First-principles data

At the DFT (r2SCAN) level, Al2 C2 N1 O2 Sc3 in R$\bar{3}$m shows a V/N of 11.6 A^3/atom.
According to DFT (PBEsol), CsNaLi3Cl5 in Pm has a theoretical band gap E$_g$ of 5.04 eV.
At the DFT (r2SCAN) level, PbTiS3 in P21/c shows a theoretical band gap E$_g$ of 0.88 eV.
At the r²SCAN+rVV10 level, Br3 Cs1 Hg1 in P3$_1$21 shows a V/N of 35.9 A^3/atom. Experimentally, Br3 Cs1 Hg1 (P32) has a volume of 37.04 Å³/atom (296 K, diffraction).
At the r²SCAN+rVV10 level, B2 Ba1 Os2 in I4/mmm shows a crystallographic density D$_x$ of 9.86 g/cm³, a decomposition energy (negative if stable) of 15 meV/atom, an E$_{coh}$ of 6.63 eV per atom and a DOS at E$_F$ of 0.73 per eV per atom.
According to rev-vdW-DF2, lead bromoiodide in P2$_1$/m has a formation energy of -0.76 eV per atom.
According to DFT (PBE), Ti$_2$AlC MAX phase (wavelength: 450, thickness: 10) has a chroma C* of 4, a solar-weighted absorptance of a planar surface of 49 %, a visible light transmittance of a film 10 nm thick of 25 %, a width of the spectral range with hyperbolic behavior of 0.00 eV and a difference in reflectivity between polarization directions at a wavelength of 450 nm of 6 points.
According to r²SCAN+D4, Mo2 S2 Se4 W1 in P3m1 (remark: or more) has a heaviest principal electron mass of 50 m_0 and a hole effective mass in the heaviest direction of 50 m_0.